DFT results

ordered Na0.5K0.5Se0.5S0.5 (space group P3m1)
functional: rMS-RPBEl
formation energy from the elements: -0.80 eV atom⁻¹

Ti4Cr (space group I4/m), -3% (001) biaxial strain
functional: CHGNet 0.3.0 (machine-learned potential)
lowest zone-center optical phonon frequency (negative if imaginary): 84.33 cm-1

Na2SiSeO6 (space group R3), +0.75% biaxial strain in the (11-20) plane
functional: r²SCAN
atomic volume: 10.6 A^3/atom

wurtzite gallium mononitride
functional: r²SCAN
elastic stiffness coefficient c33: 399.8 GPa
elastic stiffness coefficient c44: 97.07 GPa
Hill-averaged Poisson ratio: 0.257
empirical-model Hv: 16.96 GPa
longitudinal acoustic velocity (polycrystalline average): 7.518 km/s
polycrystalline shear wave velocity: 4.298 km/s
experiment: C33 398 GPa (wurtzite, single crystal, bulk), C44 101 GPa (wurtzite), Poisson's ratio 0.23 (biaxial strain, survey of literature data, x-ray lattice strain), microindentation hardness 10.2 GPa (wurtzite), longitudinal speed of sound 7.799 km/s (single crystal, average of measured single-crystal elastic constants), transverse speed of sound 4.444 km/s (single crystal, average of measured single-crystal elastic constants)